{"formula": "Lu2S2Te", "sg": "Immm", "xc": "DD-r2SCANH", "calculated band gap Eg [eV]": 2.90}
{"formula": "SrTiIrGa", "sg": "F-43m", "xc": "WC", "calculated band gap Eg [eV]": 0.40}
{"formula": "AlB2-type ZrB2", "case": "sheared by +2.25% between the [11-20] and [1-100] axes", "xc": "TPSS", "calculated band gap Eg [eV]": 0.00}
{"formula": "LiAlS2", "sg": "P6_3/mmc", "xc": "evGW@r2SCAN", "calculated band gap Eg [eV]": 3.86}
{"formula": "LaInTe", "sg": "P4/nmm", "xc": "r2SCAN", "calculated band gap Eg [eV]": 0.00}
{"formula": "KSe8", "sg": "I4/mmm", "xc": "HISS", "calculated band gap Eg [eV]": 0.00}
{"formula": "NaAlS2", "sg": "P-4m2", "xc": "HSE06", "calculated band gap Eg [eV]": 3.55}
{"formula": "LaGaSe2", "sg": "Pmc2_1", "xc": "HSE06", "calculated band gap Eg [eV]": 0.96}
{"formula": "V3WGa2C2", "sg": "P3m1", "xc": "PBEsol", "calculated band gap Eg [eV]": 0.00}
{"formula": "AgCu2", "sg": "I4/mmm", "xc": "HSE06", "calculated band gap Eg [eV]": 0.00}
{"formula": "Ti2WAl3", "sg": "Cmmm", "xc": "HSEsol+SOC", "calculated band gap Eg [eV]": 0.00}
{"formula": "Mg2PN3", "sg": "Cmc21", "case": "+0.5% uniaxial strain along [001]", "xc": "SOGGA11-X", "calculated band gap Eg [eV]": 7.22, "measured": "unstrained Mg2PN3 (Cmc21): band gap 5.0 eV (powder, diffuse reflectance)"}